First-principles data

According to LDA, 1T-HfS2 (P-3m1, #164) (+2% uniaxial strain along [1-100]) has a calculated minimum direct energy gap of 1.532 eV.
According to HSE06@PBE, Al5InN6 (P3m1, #156) (-2.4% biaxial strain in the (0001) plane) has a calculated minimum direct energy gap of 2.533 eV.
According to GW (G₀W₀@PBE), ZnO has a calculated minimum direct energy gap of 1.831 eV. In the lab, it shows a band gap of 3.3 eV (adamantine, 300 K).
At the PBEsol level, ZnBa2H6 (I4/mmm, #139) shows a calculated minimum direct energy gap of 2.391 eV.
At the PBE0 level, rock-salt SnTe (Fm-3m, #225) shows a calculated minimum direct energy gap of 0.869 eV. In the lab, SnTe (Fm-3m) shows a band gap of 0.3 eV (rock-salt, 0 K, direct).
At the HSE06 level, CsPbClBr2 (P4/mmm) shows a calculated minimum direct energy gap of 2.564 eV. In experiments on CsPbClBr2 (alloy, Pnma), the band gap is 2.59 eV.
At the HSE06@PBE level, ordered Si0.5Ge0.5 (Cm, #8) (+1.6% biaxial strain in the (001) plane) shows a calculated minimum direct energy gap of 1.032 eV.
At the PBEsol level, InP (+1.2% biaxial strain in the (110) plane) shows a calculated minimum direct energy gap of 0.211 eV. Experiment gives unstrained InP (F-43m) a band gap of 1.35 eV (300 K).
According to WC, BiKO2 (R-3m, #166) (at 10 GPa) has a calculated minimum direct energy gap of 1.631 eV.
At the LDA level, TiZrPb2O6 (Amm2, #38) (-2.25% biaxial strain in the (001) plane) shows a calculated minimum direct energy gap of 2.150 eV.
At the PBE0@PBE level, PbCdO2 (P4mm, #99) (on the lattice of MgPbO2) shows a calculated minimum direct energy gap of 2.542 eV.
At the mBJ level, LuBiAl2O6 (R3) (-1.2% biaxial strain in the (0001) plane) shows a calculated minimum direct energy gap of 4.153 eV.
At the PBE level, KLaTi2O6 (Pmm2) (+5.4% shear strain between [001] and [010]) shows a calculated minimum direct energy gap of 1.938 eV.
According to B3LYP, Zn2Mg2SeTe3 (Pm, #6) has a calculated minimum direct energy gap of 2.130 eV.
At the HSE06@PBE level, ordered Ge0.5Si0.5O2 (Cmmm, #65) (+3% shear strain between [010] and [100]) shows a calculated minimum direct energy gap of 4.649 eV.
At the PBEsol level, Ti2SnBa3O9 (P4/mmm, #123) shows a calculated minimum direct energy gap of 1.988 eV.